Simulation summary

At the PET-OMAD-S (machine-learned potential) level, tetragonal ZrOS (space group P4/nmm) (-2% uniaxial strain along [110]) shows a volume of 13.3 Å³/atom. In experiments on unstrained ZrOS (P213), the volume is 15.40 Å³/atom (diffraction). At the r2SCAN level, simple cubic Sb shows a volume of 29.6 Å³/atom. In the lab, Sb (Pm-3m) shows a volume of 31.55 Å³/atom (diffraction). According to LDA, tetragonal SbAlP2 (space group P-4m2) has a volume of 24.0 Å³/atom. According to PBEsol, monoclinic ordered Ga0.5Al1.5O3 (space group Pm) (+2.4% biaxial strain in the (001) plane) has a volume of 9.8 Å³/atom. According to PET-OMat-S+D3(BJ) (machine-learned potential), rhombohedral Zn2TiSnO6 (space group R3) (+1% uniaxial strain along [0001]) has a volume of 11.0 Å³/atom. At the PBE level, GdCo2Si2 (space group I4/mmm) (+2.4% uniaxial strain along [001]) shows a volume of 15.0 Å³/atom. According to PET-OMAD-S (machine-learned potential), CaCu5-type SrCu5 (space group P6/mmm) has a volume of 15.3 Å³/atom. Measurements on it find a volume of 16.21 Å³/atom (diffraction). At the r2SCAN level, ZrSi (space group Cmmm) shows a volume of 18.3 Å³/atom. When ZrSi (Cmcm) is measured, the volume is 17.49 Å³/atom (diffraction). According to PET-MAD-S 1.6+D3(BJ) (machine-learned potential), orthorhombic BaSrHfTiO6 (space group Pmmm) (+0.5% biaxial strain in the (001) plane) has a volume of 13.3 Å³/atom. According to rigid-ion Morse (force field), orthorhombic Ba2SiO4 (space group Pnma) (+1.5% biaxial strain in the (010) plane) has a volume of 16.8 Å³/atom. Experimentally, unstrained Ba2SiO4 (Pnma) has a volume of 15.84 Å³/atom (diffraction). At the PBE+U level, rhombohedral Na2NiSe2O6 (space group R-3m) shows a volume of 13.6 Å³/atom. At the PET-OMAD-S (machine-learned potential) level, In4PAs2Sb (space group Cm) shows a volume of 29.0 Å³/atom. According to PBEsol, orthorhombic MnCo2NiAl4 (space group Cmmm) (Cmmm order with 71% unlike pairs) has a volume of 11.6 Å³/atom. According to PBEsol, SnS2 (space group P42/mnm) has a volume of 23.3 Å³/atom. At the r2SCAN+D4 level, zinc blende BSb shows a volume of 18.0 Å³/atom. According to PET-MAD-S 1.6 (machine-learned potential), rhombohedral Mg6ZnO7 (space group R-3m) (-0.75% biaxial strain in the (10-10) plane) has a volume of 9.2 Å³/atom. According to vdW-DF-cx, Sr2TiSnO6 (space group P4/mmm) (at 7.5 GPa) has a volume of 12.3 Å³/atom. According to PBEsol, GaAlN2 (space group P3m1) (+2% biaxial strain in the (0001) plane) has a volume of 11.2 Å³/atom. According to GFN1-xTB (tight binding), hexagonal GeC (space group P63/mmc) (at 2 GPa) has a volume of 17.0 Å³/atom. At the PBE level, Sc5InN6 (space group P2/m) (+0.8% biaxial strain in the (001) plane) shows a volume of 11.9 Å³/atom. At the PBE level, monoclinic Ta2NbVO10 (space group Pm) (-2.4% biaxial strain in the (001) plane) shows a volume of 13.4 Å³/atom. At the PBEsol level, trigonal LiIn2 (space group P-3m1) shows a volume of 22.0 Å³/atom. At the r2SCAN level, tetragonal HgTe (space group I-4m2) shows a volume of 35.6 Å³/atom. Experiment gives HgTe (F-43m) a volume of 33.50 Å³/atom (diffraction). At the PBE level, orthorhombic Co2PtPd3Ni6 (space group Pmm2) shows a volume of 12.5 Å³/atom. At the PET-MAD-S 1.6 (machine-learned potential) level, monoclinic Hf3NbN4 (space group P2/m) shows a volume of 11.5 Å³/atom. At the PET-MAD-S 1.6 (machine-learned potential) level, cubic CaCd4La (space group F-43m) shows a volume of 25.3 Å³/atom. At the PBE level, tetragonal HfZr2Se6 (space group I4/mmm) shows a volume of 23.8 Å³/atom. According to AM05, monoclinic AlB6N4As3 (space group Cm) has a volume of 9.4 Å³/atom. According to PBEsol, tetragonal ordered Na2S0.5Se0.5 (space group P4/mmm) (+1% biaxial strain in the (001) plane) has a volume of 24.6 Å³/atom. At the r2SCAN level, D022 VNi3 (space group I4/mmm) shows a volume of 10.9 Å³/atom. As measured, it has a volume of 11.31 Å³/atom (diffraction). According to PET-OMat-S (machine-learned potential), rhombohedral Na4CrPtF12 (space group R-3m) has a volume of 14.0 Å³/atom. At the PBE+D3(BJ) level, rhombohedral Hg2PBr (space group R3m) shows a volume of 29.8 Å³/atom.